{"formula": "rhombohedral MnTiBr6", "sg": "R-3", "xc": "DFT-PBEsol", "net spin moment [Bohr magnetons per atom]": 0.62}
{"formula": "Nb2MoO8", "sg": "Cmm2", "case": "+2% biaxial strain in the (001) plane", "xc": "DFT-PBEsol", "remark": "doubtful: two programs disagree under PBEsol", "ΔE vs. the undeformed cell [meV per atom]": 15.80}
{"formula": "Cd2As2O7", "sg": "P-1", "xc": "PBE0-1/3", "calculated Eg (direct) [eV]": 5.511, "median optical excitation energy [eV]": 13.01}
{"formula": "tetragonal LuAuP2", "sg": "P4/nmm", "xc": "MACE-MPA-0 (machine-learned potential)", "volume [Å³/atom]": 18.0}
{"formula": "cubic SrAu4Sn", "sg": "F-43m", "xc": "PET-OMAD-S (machine-learned potential)", "formation energy from the elements [eV atom⁻¹]": -0.42}
{"formula": "tetragonal KAgTlAlS4", "sg": "I-4", "xc": "DFT-PBEsol", "average electron effective mass [m_e]": 0.26}
{"formula": "cubic NpFe2", "sg": "Fd-3m", "xc": "DFT-PBEsol", "N(E) within ~0.2 eV of EF [states/eV per atom]": 2.172, "spin polarization around the Fermi energy [%]": -21.99, "highest spin moment of any atom [Bohr magnetons]": 0.416, "observed": "ordered moment = 1.35 μB (polycrystal, for Fe, neutron diffraction)"}
{"formula": "orthorhombic Cu2SnTe3", "sg": "Imm2", "case": "(010)-plane biaxial strain: +1.5%", "xc": "HISS", "remark": "doubtful", "calculated Eg (direct) [eV]": 0.568}